DFT results

## C [Fd-3m]
DFT (PBE) results
shear modulus (Hill average): 516.1 GPa
Young's modulus (Hill average): 1109 GPa
elastic constant C11: 1048 GPa
elastic constant C12: 127.5 GPa
elastic constant C44: 557.2 GPa
experiment: shear modulus 540 GPa (diamond), Young's modulus 1200 GPa (diamond, approximate value), C11 1076 GPa (diamond, single crystal, 293 K, ultrasonic), C12 125 GPa (diamond, single crystal, 298 K, adiabatic), C44 550 GPa (diamond, single crystal, 298 K)

## In2AlSbAs2 [I-4m2]
DFT (PBEsol) results
shear modulus (Hill average): 26.16 GPa
Young's modulus (Hill average): 67.70 GPa
elastic constant C11: 96.29 GPa
elastic constant C12: 27.80 GPa
elastic constant C13: 42.73 GPa
elastic constant C33: 74.20 GPa

## NaTl-type CdLi [Fd-3m, #227]
PET-OMAD-S (machine-learned potential) results
shear modulus (Hill average): 17.38 GPa
Young's modulus (Hill average): 45.77 GPa
elastic constant C11: 49.00 GPa
elastic constant C12: 38.01 GPa
elastic constant C44: 35.67 GPa
Poisson's ratio (Hill average): 0.317

## layered RhLiO2
PET-OMAD-S (machine-learned potential) results
shear modulus (Hill average): 48.28 GPa
Young's modulus (Hill average): 127.8 GPa
highest zone-centre vibration of the computed cell: 528.3 cm⁻¹
Poisson's ratio (Hill average): 0.324
longitudinal speed of sound in a polycrystal: 5.413 km/s
transverse speed of sound in a polycrystal: 2.763 km/s

## 2H-Si, (0001) plane strained biaxially by +2%
DFT (PBEsol) results
shear modulus (Hill average): 59.40 GPa
Young's modulus (Hill average): 143.2 GPa
elastic constant C11: 168.0 GPa
elastic constant C12: 40.94 GPa
elastic constant C13: 28.47 GPa
experiment: unstrained Si (Fd-3m): Young's modulus 160 GPa (roughly); unstrained Si (diamond, Fd-3m): shear modulus 67 GPa (298 K, in the (111) plane)

## B3N2P [I-4m2, #119], (100) plane strained biaxially by +1%
DFT (PBEsol) results
shear modulus (Hill average): 246.5 GPa
Young's modulus (Hill average): 560.1 GPa
energy relative to the unstrained cell: 3.232 meV/atom
mean in-plane stress, positive in tension: 6.777 GPa
Poisson's ratio (Hill average): 0.136

## zinc blende HgSe [F-43m, #216]
DFT (PBEsol) results
shear modulus (Hill average): 14.46 GPa
Young's modulus (Hill average): 39.66 GPa
elastic constant C11: 61.55 GPa
elastic constant C12: 46.47 GPa
elastic constant C44: 22.32 GPa
Poisson's ratio (Hill average): 0.372
experiment: shear modulus 14.8 GPa (isotropic average of measured elastic constants), C11 62.2 GPa (zinc blende, 292 K, ultrasound), C12 43.1 GPa (at 300 K, by pulse-echo sound-velocity measurements), C44 22 GPa (cubic), Poisson's ratio 0.361 (isotropic average of measured elastic constants)

## Zr3HfN4 [P-6m2, #187]
PET-MAD-S 1.6 (machine-learned potential) results
shear modulus (Hill average): 169.6 GPa
Young's modulus (Hill average): 410.2 GPa
elastic constant C11: 473.4 GPa
elastic constant C12: 102.7 GPa
elastic constant C13: 111.0 GPa
elastic constant C33: 523.2 GPa

## rock salt NaBr
DFT (PBEsol) results
shear modulus (Hill average): 12.20 GPa
Young's modulus (Hill average): 30.81 GPa
elastic constant C11: 45.97 GPa
elastic constant C12: 9.54 GPa
elastic constant C44: 9.28 GPa
experiment: shear modulus 11.4 GPa, Young's modulus 29 GPa, C11 38.7 GPa (rock-salt, single crystal, 293 K), C12 9.7 GPa (rock-salt, single crystal, 293 K), C44 9.9 GPa (295 K)

## TiHfGe2Si2 [F222, #22]
PET-MAD-S 1.6 (machine-learned potential) results
shear modulus (Hill average): 84.47 GPa
Young's modulus (Hill average): 204.3 GPa
Poisson's ratio (Hill average): 0.209
longitudinal speed of sound in a polycrystal: 5.562 km/s
transverse speed of sound in a polycrystal: 3.373 km/s
elastic Debye temperature: 440.9 K

## MoTa [Pm-3m, #221]
EAM (force field) results
shear modulus (Hill average): 86.68 GPa
Young's modulus (Hill average): 229.6 GPa
elastic constant C11: 312.4 GPa
elastic constant C12: 170.2 GPa
elastic constant C44: 98.97 GPa
Poisson's ratio (Hill average): 0.324

## TiCuAl2 [R3m]
EAM (force field) results
shear modulus (Hill average): 31.05 GPa
Young's modulus (Hill average): 82.81 GPa
elastic constant C11: 137.3 GPa
elastic constant C12: 68.16 GPa
elastic constant C13: 50.65 GPa
elastic constant C33: 134.3 GPa